Simulation summary

Measurements on SSeZr (alloy, P-3m1) find a band gap of 1.32 eV (optical absorption). With G0W0 with the Wannier-Mott model (from r²SCAN), we obtain for SSeZr (space group P3m1) (remark: estimated for the indirect exciton, with the direct one at 2.21 eV, and with the binding by the Wannier-Mott model) a calculated optical band gap (G0W0-BSE) of 1.52 eV.

With G0W0 with the Bethe-Salpeter equation (from r²SCAN), we obtain for AlBaH5 (space group Pna21) (remark: estimated for the indirect exciton, with the direct one at 4.51 eV) a calculated optical band gap (G0W0-BSE) of 4.35 eV.

When KO3V (Pbcm) is measured, the band gap is 3.1 eV (powder, 295 K, diffuse reflectance). Calculations on KO3V (space group P21) with G0W0 with the Bethe-Salpeter equation (from r²SCAN) (remark: estimated for the indirect exciton, with the direct one at 3.36 eV) yield a calculated optical band gap (G0W0-BSE) of 3.26 eV.

With G0W0 with the Bethe-Salpeter equation (from r²SCAN), we obtain for Li2MgO4Zr (space group I-4m2) (remark: estimated for the indirect exciton, with the direct one at 5.34 eV) a calculated optical band gap (G0W0-BSE) of 5.09 eV.

Calculations on B3Ga2O20P5 (space group C2) with G0W0 with the Bethe-Salpeter equation (from r²SCAN) (remark: estimated for the indirect exciton, with the direct one at 8.33 eV) yield a calculated optical band gap (G0W0-BSE) of 8.21 eV.

With G0W0 with the Bethe-Salpeter equation (from r²SCAN), we obtain for BCsNa2O3 (space group Pmmn) a calculated optical band gap (G0W0-BSE) of 5.86 eV, a lowest direct exciton energy (G0W0+BSE) of 5.94 eV and a calculated E_b of the optical-gap exciton of 0.78 eV.

With G0W0 with the Bethe-Salpeter equation (from r²SCAN), we obtain for CsRbS (space group F-43m) (remark: estimated for the indirect exciton, with the direct one at 3.46 eV) a calculated optical band gap (G0W0-BSE) of 2.98 eV.

Calculations on Ca2Cl6Sn (space group R-3) with G0W0 with the Bethe-Salpeter equation (from r²SCAN) yield a calculated optical band gap (G0W0-BSE) of 4.81 eV, a lowest direct exciton energy (G0W0+BSE) of 4.81 eV and a calculated E_b of the optical-gap exciton of 1.12 eV.

With G0W0 with the Bethe-Salpeter equation (from r²SCAN), we obtain for B2GeMgO6 (space group P-31c) a calculated optical band gap (G0W0-BSE) of 6.59 eV, a lowest direct exciton energy (G0W0+BSE) of 6.59 eV and a calculated E_b of the optical-gap exciton of 0.57 eV.

Calculations on BaSrNCl (space group R-3m) with G0W0 with the Bethe-Salpeter equation (from r²SCAN) yield a calculated optical band gap (G0W0-BSE) of 2.33 eV, a lowest direct exciton energy (G0W0+BSE) of 2.33 eV and a calculated E_b of the optical-gap exciton of 0.39 eV.

Calculations on LiO3P (space group C2/c) with G0W0 with the Bethe-Salpeter equation (from r²SCAN) (remark: estimated for the indirect exciton, with the direct one at 8.86 eV) yield a calculated optical band gap (G0W0-BSE) of 8.76 eV.

With G0W0 with the Bethe-Salpeter equation (from r²SCAN), we obtain for Cl6Li2Zr (space group R-3) (remark: estimated for the indirect exciton, with the direct one at 4.80 eV) a calculated optical band gap (G0W0-BSE) of 4.70 eV.

Calculations on CaO4SiSr (space group P21/c) with G0W0 with the Bethe-Salpeter equation (from r²SCAN) yield a calculated optical band gap (G0W0-BSE) of 6.95 eV, a lowest direct exciton energy (G0W0+BSE) of 6.95 eV and a calculated E_b of the optical-gap exciton of 0.62 eV.

With G0W0 with the Bethe-Salpeter equation (from r²SCAN), we obtain for CaGeLi2O4 (space group I-42m) a calculated optical band gap (G0W0-BSE) of 6.70 eV, a lowest direct exciton energy (G0W0+BSE) of 6.75 eV and a calculated E_b of the optical-gap exciton of 0.63 eV.

In the lab, LiNZn (F-43m) shows a band gap of 1.98 eV (photoacoustic spectroscopy). Calculations on Nowotny–Juza LiNZn with G0W0 with the Wannier-Mott model (from r²SCAN) (remark: with the Wannier-Mott model standing in for that equation) yield a calculated optical band gap (G0W0-BSE) of 1.95 eV.

Calculations on Be2PRbS (space group I4mm) with G0W0 with the Bethe-Salpeter equation (from r²SCAN) (remark: estimated for the indirect exciton, with the direct one at 3.24 eV) yield a calculated optical band gap (G0W0-BSE) of 3.16 eV.

With G0W0 with the Bethe-Salpeter equation (from r²SCAN), we obtain for F3InO3W (space group R3) (remark: estimated for the indirect exciton, with the direct one at 4.53 eV) a calculated optical band gap (G0W0-BSE) of 4.25 eV.

With G0W0 with the Bethe-Salpeter equation (from r²SCAN), we obtain for BCs3P2 (space group R-3m) a calculated optical band gap (G0W0-BSE) of 2.61 eV, a lowest direct exciton energy (G0W0+BSE) of 2.68 eV and a calculated E_b of the optical-gap exciton of 0.54 eV.

With G0W0 with the Bethe-Salpeter equation (from r²SCAN), we obtain for Ca2BeSi2O7 (space group P-421m) (remark: estimated for the indirect exciton, with the direct one at 7.78 eV) a calculated optical band gap (G0W0-BSE) of 7.49 eV.

Calculations on Al2Mo3O12 (space group R-3c) with G0W0 with the Bethe-Salpeter equation (from r²SCAN) yield a calculated optical band gap (G0W0-BSE) of 4.34 eV, a lowest direct exciton energy (G0W0+BSE) of 4.38 eV and a calculated E_b of the optical-gap exciton of 2.24 eV.

Calculations on AlF8LiMg2 (space group Cmm2) with G0W0 with the Bethe-Salpeter equation (from r²SCAN) yield a calculated optical band gap (G0W0-BSE) of 11.00 eV, a lowest direct exciton energy (G0W0+BSE) of 11.00 eV and a calculated E_b of the optical-gap exciton of 1.19 eV.

With G0W0 with the Bethe-Salpeter equation (from r²SCAN), we obtain for Ruddlesden–Popper antiperovskite Br3Li7O2 (remark: estimated for the indirect exciton, with the direct one at 6.73 eV) a calculated optical band gap (G0W0-BSE) of 6.39 eV.

With G0W0 with the Bethe-Salpeter equation (from r²SCAN), we obtain for La2GaAlO6 (space group R-3) a calculated optical band gap (G0W0-BSE) of 6.39 eV, a lowest direct exciton energy (G0W0+BSE) of 6.48 eV and a calculated E_b of the optical-gap exciton of 0.42 eV.

With G0W0 with the Bethe-Salpeter equation (from r²SCAN), we obtain for Cl6SnZr (space group P31c) a calculated optical band gap (G0W0-BSE) of 3.85 eV, a lowest direct exciton energy (G0W0+BSE) of 3.87 eV and a calculated E_b of the optical-gap exciton of 1.11 eV.

Calculations on Cl3KMg (space group Pnma) with G0W0 with the Bethe-Salpeter equation (from r²SCAN) yield a calculated optical band gap (G0W0-BSE) of 7.39 eV, a lowest direct exciton energy (G0W0+BSE) of 7.39 eV and a calculated E_b of the optical-gap exciton of 0.80 eV.

With G0W0 with the Bethe-Salpeter equation (from r²SCAN), we obtain for Rb4CdCl6 (space group R-3c) (remark: estimated for the indirect exciton, with the direct one at 6.01 eV) a calculated optical band gap (G0W0-BSE) of 5.89 eV.

Calculations on Na3PSe2S2 (space group P21212) with G0W0 with the Bethe-Salpeter equation (from r²SCAN) yield a calculated optical band gap (G0W0-BSE) of 3.19 eV, a lowest direct exciton energy (G0W0+BSE) of 3.19 eV and a calculated E_b of the optical-gap exciton of 0.39 eV.

With G0W0 with the Bethe-Salpeter equation (from r²SCAN), we obtain for BaMg2Mo3O12 (space group R-3c) a calculated optical band gap (G0W0-BSE) of 4.59 eV, a lowest direct exciton energy (G0W0+BSE) of 4.61 eV and a calculated E_b of the optical-gap exciton of 2.49 eV.

Calculations on ScHS2 (space group Cmc21) with G0W0 with the Bethe-Salpeter equation (from r²SCAN) (remark: estimated for the indirect exciton, with the direct one at 3.19 eV) yield a calculated optical band gap (G0W0-BSE) of 2.63 eV.

Calculations on BeCaF4 (space group I41/a) with G0W0 with the Bethe-Salpeter equation (from r²SCAN) yield a calculated optical band gap (G0W0-BSE) of 11.88 eV, a lowest direct exciton energy (G0W0+BSE) of 11.88 eV and a calculated E_b of the optical-gap exciton of 1.19 eV.

Calculations on O26Sr12 (space group P-1) with G0W0 with the Bethe-Salpeter equation (from r²SCAN) yield a calculated optical band gap (G0W0-BSE) of 0.87 eV, a lowest direct exciton energy (G0W0+BSE) of 0.87 eV and a binding energy of the lowest-lying singlet exciton with one-shot GW energies of 2.20 eV.

With G0W0 with the Bethe-Salpeter equation (from r²SCAN), we obtain for As2F12N2S3 (space group P1) a calculated optical band gap (G0W0-BSE) of 3.74 eV, a lowest direct exciton energy (G0W0+BSE) of 3.74 eV and a calculated E_b of the optical-gap exciton of 1.93 eV.